Calculated properties

Compound & Symmetry & System & experiment & Theory & Remark & Result \\
\hline
rhombohedral GaAlNP & R3m, No. 160 & at 5 GPa & - & r2SCAN meta-GGA & - & volume 14.6 Å³/atom \\
orthorhombic FeCoPdNi & Pmmm, No. 47 & +1.5% uniaxial strain along [010] & unstrained Fe0.25Co0.25Ni0.25Pd0.25 (alloy, Fm-3m): saturation moment per atom 1.458 μB (50 K, isothermal magnetization curve) & GGA-PBEsol & - & net magnetic moment 1.41 μB/atom \\
tetragonal Sr$_{2}$Mn$_{2}$O$_{5}$ & P4/mmm, No. 123 & started as Cmmm & - & GGA-PBEsol & not the ground state & computed band gap 0.00 eV \\
α-tin monoselenide & Pnma, No. 62 & - & - & DFT-LDA & - & lowest optical phonon at the zone centre (negative if imaginary) 30.24 cm⁻¹ \\
CaZnO2 & P3m1 & - & - & r2SCAN meta-GGA & - & volume 14.6 Å³/atom \\
Ru4SiGe & P-6m2 & - & - & MACE-MPA-0 (machine-learned potential) & - & volume 13.7 Å³/atom \\
SnGe4STe4 & R3m & +2.4% biaxial strain in the (0001) plane & - & rev-vdW-DF2 & - & lattice constant a 4.292 Å; lattice constant c 52.07 Å; density 5.707 g/cm³; mean distance to the nearest neighbour 2.863 Å; shortest distance from Te to its first shell of neighbours 2.881 Å; longest distance from Te to its first shell of neighbours 3.218 Å \\
monoclinic GaB$_{2}$N$_{2}$P & Cm, No. 8 & - & - & HSE06@PBE & - & computed smallest direct gap 2.226 eV \\
orthorhombic BaGeZr$_{2}$O$_{6}$ & Pmm2, No. 25 & - & - & HSE06@PBE & - & computed smallest direct gap 4.736 eV \\
HfZrP$_{2}$F$_{2}$ & - & isolated sheet & - & GGA-PBE & doubtful & ionization energy 5.83 eV \\
orthorhombic ordered Zr$_{0.25}$Ti$_{0.75}$Si & Pmmm, No. 47 & - & - & WC & - & density of states within about 0.2 eV of the Fermi level 0.562 states/eV per atom \\
orthorhombic Rb$_{2}$PbO$_{3}$ & Cmcm, No. 63 & - & - & LAK & doubtful & hole mass (harmonic mean over directions) 2.551 m_e \\
trigonal ZrSnSSe$_{3}$ & P3m1, No. 156 & - & - & HSE06@PBE & - & computed smallest direct gap 1.802 eV \\
Ag4AsH & R-3m & on the lattice of Ag4AsF & - & MS2 & - & density of states within about 0.2 eV of the Fermi level 0.360 states/eV per atom \\
orthorhombic K$_{2}$NaGaP$_{2}$ & Ibam, No. 72 & -3% uniaxial strain along [010] & unstrained K2NaGaP2 (Ibam): volume 25.56 Å³/atom (diffraction) & PBE+D4 & - & volume 25.0 Å³/atom \\
hexagonal LaAg$_{2}$ & P6/mmm, No. 191 & - & - & GGA-PBEsol & without LO-TO splitting & highest zone-center phonon frequency 150 cm-1 \\